Tl₂SnS₃ (Pnma, No. 62) was studied in r2SCAN+rVV10, where its volume equals 27.8 Å3/atom. When Tl2SnS3 (C2/m) is measured, the volume is 27.15 Å³/atom (diffraction).
Within r2SCAN meta-GGA, BiSb7O19 (Pc) is found to have a volume of 11.9 Å3/atom.